## In5P2As3 [C2]
MS0 results
calculated largest energy gap near the Fermi level: 0.358 eV
calculated highest occupied to lowest unoccupied eigenvalue gap: 0.358 eV
measured: In5P2As3 (alloy, F-43m): band gap = 0.79 eV (film, 77 K, photoluminescence)

## HfMoO4 [I41/amd]
r2SCAN0 results
calculated largest energy gap near the Fermi level: 4.545 eV
calculated highest occupied to lowest unoccupied eigenvalue gap: 4.545 eV
maximum site-projected spin moment: 1.482 Bohr magnetons

## Ga2Al4P3As3 [Pmm2], neutral antisite Ga on the Al sublattice (site 1 of 4), 24-atom cell
r²SCAN results
calculated largest energy gap near the Fermi level: 1.647 eV
calculated highest occupied to lowest unoccupied eigenvalue gap: 1.647 eV

## Li2YBiTe4 [P2/m], Ti substituting for Bi, 1 in 4
DD-RSH-CAM results
calculated largest energy gap near the Fermi level: 2.013 eV
calculated highest occupied to lowest unoccupied eigenvalue gap: 2.013 eV
net μ_spin per cell: 1 Bohr magnetons
maximum site-projected spin moment: 0.964 Bohr magnetons

## LiSr4B3N6 [Im-3m]
r²SCAN results
calculated largest energy gap near the Fermi level: 2.585 eV
calculated highest occupied to lowest unoccupied eigenvalue gap: 2.585 eV

## wurtzite beryllium monoxide, Si substituting for Be, 1 in 24
evGW0@r2SCAN results
remark: doubtful
calculated largest energy gap near the Fermi level: 5.779 eV
measured: undoped BeO (P63mc): band gap = 10.5 eV (300 K, average over anisotropy)

## Ga3Al3B2P8 [R3m], Se substituting for P (site 1 of 8), 1 in 24
HSE results
remark: doubtful: the k-mesh, or the interpolation on it, may be too coarse
calculated largest energy gap near the Fermi level: 0.370 eV
calculated highest occupied to lowest unoccupied eigenvalue gap: 0.000 eV
net μ_spin per cell: 1 Bohr magnetons
maximum site-projected spin moment: 0.153 Bohr magnetons

## Rb2PdF3Br [Amm2]
DD-r2SCANH results
remark: doubtful
calculated largest energy gap near the Fermi level: 5.104 eV

## CdZn5SSe5 [P3m1]
HSE results
calculated largest energy gap near the Fermi level: 2.287 eV
calculated highest occupied to lowest unoccupied eigenvalue gap: 2.287 eV

## pseudowollastonite-type strontium metasilicate
HSE results
calculated largest energy gap near the Fermi level: 6.403 eV
calculated highest occupied to lowest unoccupied eigenvalue gap: 6.403 eV

## BaScCuTe3 [P21/m], Br substituting for Te (next to 3 Sc), 1 in 18
GGA-PBEsol results
calculated largest energy gap near the Fermi level: 0.285 eV

## α-potassium octahydridotriborate, Al substituting for B (4-fold site), 1 in 12
HSE results
calculated largest energy gap near the Fermi level: 7.034 eV
calculated highest occupied to lowest unoccupied eigenvalue gap: 7.034 eV